{"formula": "Sn₂SbTaO₆", "sg": "I4/m", "xc": "DFT-LDA", "calculated smallest direct gap [eV]": 1.116}
{"formula": "lithium strontium gallium telluride (Li₃SrGaTe₄)", "sg": "P-43m", "xc": "GW (G₀W₀@PBE)", "calculated smallest direct gap [eV]": 2.045}
{"formula": "alpha-B", "sg": "R-3m", "case": "(10-10)-plane biaxial strain: -1.6%", "measured": "B (amorphous): smallest direct gap 2.08 eV (298 K, onset of direct absorption, tentative assignment, 0.37 um film, optical absorption)", "xc": "GW (G₀W₀@PBE)", "calculated smallest direct gap [eV]": 2.234}
{"formula": "BaSrMg4Sb4", "sg": "P-3m1", "case": "on the lattice of BaSrMg4Bi4", "xc": "revPBE", "calculated smallest direct gap [eV]": 1.322}
{"formula": "β-quartz GeO2", "sg": "P6222", "measured": "GeO2 (rutile, P42/mnm): band gap 4.68 eV", "xc": "HSE03", "calculated smallest direct gap [eV]": 5.081}
{"formula": "Ge₃Si", "sg": "P-6m2", "xc": "r2SCAN meta-GGA", "calculated smallest direct gap [eV]": 0.404}
{"formula": "Ruddlesden-Popper Ba₂SnO₄", "case": "(001)-plane biaxial strain: -2.4%", "xc": "PBE0@PBE", "calculated smallest direct gap [eV]": 5.260}
{"formula": "Sr2HfGeO6", "sg": "Fm-3m", "case": "on the lattice of Sr2HfSnO6", "xc": "DFT (PBEsol)", "calculated smallest direct gap [eV]": 3.163}
{"formula": "Mg4S3Te", "sg": "P3m1", "xc": "HSE06@PBE", "calculated smallest direct gap [eV]": 2.064}
{"formula": "barium titanium tin oxide (Ba₂TiSnO₆)", "sg": "Pmm2", "xc": "DFT (PBEsol)", "calculated smallest direct gap [eV]": 2.586}
{"formula": "ilmenite NaBiO₃", "sg": "R-3", "xc": "optB88-vdW", "calculated smallest direct gap [eV]": 0.896}
{"formula": "WSSe", "sg": "P-6m2", "case": "(0001)-plane biaxial strain: -1%", "measured": "WSSe (alloy, P63/mmc): optical gap 1.77 eV (1 layer, micro-photoluminescence peak)", "xc": "LDA+SOC", "calculated smallest direct gap [eV]": 0.841}
{"formula": "hexagonal Li₃P", "xc": "RPBE+D3", "calculated smallest direct gap [eV]": 2.166}
{"formula": "indium aluminum cadmium oxide (InAlCdO₄)", "sg": "R3m", "xc": "SCAN", "calculated smallest direct gap [eV]": 1.532}
{"formula": "BiSb₃Te₆", "case": "freestanding sheet", "xc": "PBE0@PBE", "calculated smallest direct gap [eV]": 1.884}
{"formula": "aluminum tantalum nitride (Al₃Ta₃N₈)", "sg": "P-6", "case": "at 5 GPa", "xc": "HSE06@PBE", "calculated smallest direct gap [eV]": 3.067}